Computed values

| Formula | Space group | Case | experiment | Functional | Result |
|---|---|---|---|---|---|
| HfSe4Zr | P-4m2, No. 115 | - | - | PBEsol | lattice constant a 4.572 Å; lattice constant c 6.624 Å; density 7.022 g/cm³; mean distance to the nearest neighbour 2.661 Å; shortest distance from Se to its first shell of neighbours 2.655 Å; longest distance from Se to its first shell of neighbours 3.334 Å |
| rock-salt hafnium nitride | - | - | volume = 11.53 Å³/atom (diffraction) | SevenNet-l3i5 (machine-learned potential) | volume 11.7 Å³/atom |
| Cl4CsMnRb | I4mm, No. 107 | spins alternating (001) planes | - | PBE0 | net moment 0.00 μB/atom |
| Nb3Co3Ge2Si | P-62m | -3% biaxial strain in the (10-10) plane, other dimensions held | - | PBEsol | density of states within about 0.2 eV of the Fermi level 0.797 states/eV per atom; spin polarisation near the Fermi level -10.34 %; largest spin moment on one atom 0.282 μB; energy relative to the unstrained cell 42.71 meV/atom; mean in-plane stress, positive in tension -17.55 GPa |
| InO3Sc | R32, No. 155 | - | - | LDA | energy of formation -2.95 eV/atom |
| GeSi5N8 | Pm | - | - | PBEsol | volume 10.9 Å³/atom |
| Co3Fe2Mn2Pt7 | P4mm, No. 99 | - | - | SevenNet-0 (machine-learned potential) | lowest optical phonon at the zone centre (negative if imaginary) 26.95 cm⁻¹ |
| TaW2Mo | C2/m | C2/m order with 67% unlike pairs | - | PET-OMat-S (machine-learned potential) | volume 16.5 Å³/atom |
| InAl5N3As3 | P3m1 | on the lattice of InAl5N3P3 | - | PBEsol | calculated band gap 0.00 eV |
| RuNb4 | I4/mmm | at 3 GPa | - | LDA (VWN) | calculated band gap 0.00 eV |
| CoIrNiSi6 | I4mm, No. 107 | - | - | PBE | density 6.345 g/cm³; mean distance to the nearest neighbour 2.353 Å; lattice constant a 3.866 Å; lattice constant c 16.75 Å; mean distance from the Ir site to its 8 nearest neighbours 2.464 Å |
| GeSi | P-6m2, No. 187 | -1% biaxial strain in the (10-10) plane | - | GLLB-SC | calculated smallest direct gap 0.770 eV |
| cubic Mn3Ga | Fm-3m | +4.5% uniaxial strain along [110] | unstrained Mn3Ga (tetragonal DO22, I4/mmm): band gap = 0 eV (a metal, no gap) | PBEsol | calculated band gap 0.00 eV |
| Cd3MgTe5Zn | Cm, No. 8 | -2% biaxial strain in the (001) plane | - | PBEsol | calculated band gap 1.01 eV |
| FeMgO2 | R-3m, No. 166 | +3% uniaxial strain along [1-100], other dimensions held | - | PBE | density of states within about 0.2 eV of the Fermi level 0.466 states/eV per atom; mean Fermi velocity 1.926 10⁵ m/s; spin polarisation near the Fermi level -100 %; largest spin moment on one atom 3.502 μB; energy relative to the unstrained cell 6.471 meV/atom; uniaxial stress, positive in tension 7.502 GPa |
| AlBN2 | P-6m2, No. 187 | - | - | rev-vdW-DF2 | volume 13.3 Å³/atom |